Calculated properties

Q: What does LDA give for ordered Ta₀.₅Nb₀.₅C (P-6m2, hexagonal) (remark: doubtful: it includes the strain energy of another functional's geometry)?
A: The formation enthalpy is -0.6 eV per atom.

Task: estimate the GGA-PBEsol result for ordered In₀.₅Ga₀.₅ (Pm-3m, cubic).
Answer: formation enthalpy 0.1 eV per atom

Task: estimate the PBE+D3(BJ) result for CsGeBr2Cl (Cm).
Answer: formation enthalpy -1.5 eV per atom

Task: estimate the optB88-vdW result for cubic perovskite cesium tin chloride.
Answer: formation enthalpy -1.7 eV per atom

Task: estimate the LDA result for an ultrathin sheet of CuGaSTe (Pm, monoclinic) (1 layer thick) (remark: doubtful: it includes the strain energy of another functional's geometry).
Answer: formation enthalpy -0.1 eV per atom

Q: What does GGA-PBEsol give for ordered Zr₀.₅Ti₀.₅O₂ (Pmma, orthorhombic)?
A: The formation enthalpy is -3.3 eV per atom.
As measured, ZrTiO4 (Pbcn) has a formation enthalpy of -2024.1 kJ/mol (298 K).

Task: estimate the GGA-PBEsol result for ordered Si₀.₅Ge₀.₅O₂ (I4₁md, tetragonal).
Answer: formation enthalpy -2.3 eV per atom

Task: estimate the GGA-PBEsol result for Cs₂Pb₂Br₅Cl (I4/mmm, tetragonal).
Answer: formation enthalpy -1.4 eV per atom

Task: estimate the LDA result for hafnium silicate (F-43m, cubic) (remark: doubtful: it includes the strain energy of another functional's geometry).
Answer: formation enthalpy -3.2 eV per atom
In experiments on HfSiO4 (I41/amd), the formation enthalpy is -2050 kJ/mol (powder, 298 K, drop solution calorimetry).

Task: estimate the PET-MAD-S 1.6 (machine-learned potential) result for KNaAu4 (P63mc).
Answer: formation enthalpy -0.3 eV per atom

Task: estimate the SevenNet-l3i5 (machine-learned potential) result for karrooite (MgTi2O5) (Cmcm).
Answer: formation enthalpy -3.0 eV per atom
As measured, it has a formation enthalpy of -2509 kJ/mol (298 K, NIST-JANAF thermochemical tables).

Task: estimate the LDA result for PdPtGe₂ (Pmn2₁, orthorhombic).
Answer: formation enthalpy -0.5 eV per atom